compound & space group & case & theory & remark & volume [Å³/atom] & experiment \\
\hline
tetragonal MgV₂O₄ & I4₁/amd & - & DFT-r2SCAN & - & 10.5 & MgV2O4 (Fd-3m): volume = 10.66 Å³/atom (diffraction) \\
triclinic C₁₀Br₂₂ & P1̄ & - & r2SCAN+D3(BJ) & - & 25.0 & - \\
rhombohedral Ti₅Si & R32 & - & DFT-r2SCAN & - & 16.2 & - \\
cubic K₂TaBr₆ & Fm3̄m & +0.75% biaxial strain in the (001) plane & DFT-r2SCAN & - & 32.1 & - \\
tetragonal HfRu₆Sn & P4/mmm & - & DFT-PBEsol & - & 14.9 & - \\
rhombohedral Mn₄GeTe₅ & R3̄m & - & DFT-PBEsol & not the ground state & 22.9 & - \\
orthorhombic NiAg & Pmma & - & DFT-PBEsol & - & 13.5 & - \\
W7Rh6 & R-3m & - & DFT-PBEsol & - & 14.9 & - \\
Hf2PtGe & P21/m & - & HISS & - & 18.9 & - \\
RbLi2BrCl2 & Immm & -0.8% uniaxial strain along [010] & SevenNet-l3i5 (machine-learned potential) & - & 25.4 & - \\
tetragonal V₂NbCu₃ & P4/mmm & - & vdW-DF-C09 & - & 13.0 & - \\
tetragonal Ti₂RuNi₂Si₅ & P4/mmm & - & DFT-r2SCAN & - & 12.7 & - \\